Formula, Space group, Functional, Remark, Result, experimental value
CsAgCrF₆, No. 74, r²SCAN+rVV10, -, mass per unit volume 4.73 g/cm^3; formation energy with respect to competing phases 5 meV/atom; atomisation energy per atom 4.04 eV atom⁻¹; density of states at the Fermi energy 0.65 per eV per atom, -
Cs₂RbHgF₅, No. 25, r2SCAN meta-GGA, -, V/N 23.2 Å3/atom, -
Rb2CuFeCl6, C2/m, r²SCAN+U+rVV10, the magnetic order is undecided, magnetic moment per atom 0.00 μ_B/atom, -
Na₂FeAuF₆, No. 139, r²SCAN+U, -, mass per unit volume 4.20 g/cm^3; formation energy with respect to competing phases 318 meV/atom, -
Sr₃Al₂P₄, No. 15, r2SCAN meta-GGA, -, mass per unit volume 3.26 g/cm^3; formation energy with respect to competing phases -48 meV/atom; atomisation energy per atom 4.09 eV atom⁻¹, -
Cs₂KGdCl₆, No. 14, DFT (PBE), -, maximum on-site magnetic moment 6.88 μB; magnetic polarization J 0.22 T; ferromagnetic stabilization energy relative to the lowest competing magnetic order 0.0 meV per magnetic atom, -
rhombohedral FeF3, R-3c, r2SCAN meta-GGA, -, magnetic moment per atom 0.00 μ_B/atom, -
Mn₂ScMoO₆, No. 1, r2SCAN meta-GGA, -, maximum on-site magnetic moment 3.99 μB; magnetic polarization J 0.00 T; ferromagnetic stabilization energy relative to the lowest competing magnetic order -27 meV per magnetic atom, -
vacancy-ordered double perovskite rubidium hexaiodopalladate(IV), -, HSE06 with spin-orbit coupling, -, calculated E_gap 0.48 eV, -
Li₄Al₃H₁₃, No. 215, r2SCAN meta-GGA, -, V/N 22.8 Å3/atom, -
Fe₂PO₄Cl, No. 141, "the learned potential PET-OMATPES, at its own relaxed structure and not DFT's", -, MLIP-relaxed volume 13.01 Å3/atom; MLIP formation energy (MLIP-relaxed structures) -1.707 eV atom⁻¹; MLIP energy above competing phases (MLIP-relaxed structures) 106 meV/atom, Fe2PO4Cl (C2/c): volume 13.54 Å³/atom (diffraction)
scheelite-type erbium vanadate, -, r2SCAN meta-GGA, -, V/N 11.5 Å3/atom, ErVO4 (I41/amd): volume 13.17 Å³/atom (diffraction)
CaBi2Te2S2, R-3m, HSE06 with spin-orbit coupling, -, calculated E_gap 0.11 eV, -
GdBC, No. 65, r2SCAN meta-GGA, -, V/N 19.0 Å3/atom, -
B1 silver monofluoride, -, HSE06 with spin-orbit coupling, -, calculated E_gap 1.31 eV, band gap 2.8 eV
K₂CuMnF₆, No. 65, r²SCAN+U, -, V/N 13.8 Å3/atom, -